## orthorhombic NiCu2 (010) surface (space group Immm), 14.1-Å-thick slab
r²SCAN results
theoretical energy gap: 0.00 eV

## Y2Sc4AlInN8 (space group P-1)
PBE results
theoretical energy gap: 0.68 eV

## In4BrCl3 (space group Cm)
HSE06@PBE results
theoretical energy gap: 1.68 eV

## rhombohedral WSeTe (space group R3m), ultrathin sheet, 3L
PBE+D3(BJ) results
theoretical energy gap: 0.45 eV

## rhombohedral InTe (space group R3m), ultrathin sheet, 2L
PBE+D3(BJ) results
theoretical energy gap: 0.96 eV
measured: InTe (P63/mmc): band gap = 1.8 eV (film, 2 layers, scanning tunnelling spectroscopy)

## trigonal Zn2SSe (11-20) surface (space group P3m1), 7.8-Å-thick slab
PBEsol results
theoretical energy gap: 2.42 eV

## 2H-SnS2 (space group P-3m1), sheet, 1 layer
r2SCAN+rVV10 results
theoretical energy gap: 1.89 eV
measured: SnS2 (P-3m1): band gap = 2.27 eV (monolayer)

## orthorhombic LaSbO4 (010) surface (space group Pbcn), 19.4-Å-thick slab
r²SCAN results
theoretical energy gap: 3.47 eV

## orthorhombic Ga3As2Sb (space group Imm2)
GLLB-SC results
theoretical energy gap: 0.37 eV

## monoclinic Tl2Ti2AsPSe10 (space group Cm)
PBE0 results
theoretical energy gap: 2.34 eV

## tetragonal MoCuAl4 (space group I4/mmm)
WC results
theoretical energy gap: 0.00 eV

## WMoSSe3 (space group Cm), sheet, 2 layers
PBE results
theoretical energy gap: 1.10 eV

## cuprite-type Ag2O (space group Pn-3m)
LDA results
remark: doubtful: the gap is so narrow that the bands may be crossed or inverted
theoretical energy gap: 0.11 eV
measured: band gap = 1.4 eV

## zinc-blende InP (space group F-43m), (110) surface, 10.5 Å film
PBE results
theoretical energy gap: 1.05 eV
measured: InP (F-43m): band gap = 1.3 eV (p-type)

## PbBr2 (space group P63mc), sheet, 1 layer
HSE03 results
theoretical energy gap: 3.54 eV
measured: bulk PbBr2 (Pnma): band gap = 4.1 eV (8 K, two-photon excitation spectroscopy)

## lonsdaleite (C), (0001) surface plane, 8.3 Å slab, dangling bonds saturated with H
HSE06@PBE results
theoretical energy gap: 3.25 eV
measured: bulk C (diamond, Fd-3m): band gap = 5.3 eV (298 K)

## CdSeO4 (space group Cmcm)
PBE+D3 results
theoretical energy gap: 1.72 eV

## MgSiO3, (100)-oriented slab, slab thickness of about 10 Å, indexed in the ordered cell, Si atoms nearest the surface replaced with Ti
PBEsol results
theoretical energy gap: 3.02 eV

## rhombohedral Li2TaNbO6 (space group R3)
HSE06@PBE results
theoretical energy gap: 5.46 eV

## tetragonal AgCoAl (space group I4mm)
RPBE results
theoretical energy gap: 0.00 eV

## monoclinic ZnWO4
HSE06@PBE results
theoretical energy gap: 4.67 eV

## tetragonal Mn2FeNi (110) surface (space group P4mm), 3.5-Å-thick slab
PBEsol results
theoretical energy gap: 0.00 eV

## monoclinic PtPdTe4 (001) surface (space group P21/c), 13.3-Å-thick slab
HSE06 results
theoretical energy gap: 0.00 eV

## orthorhombic GaAlAs2 (010) surface (space group Pmc21), 6.9-Å-thick slab
PBEsol results
theoretical energy gap: 1.33 eV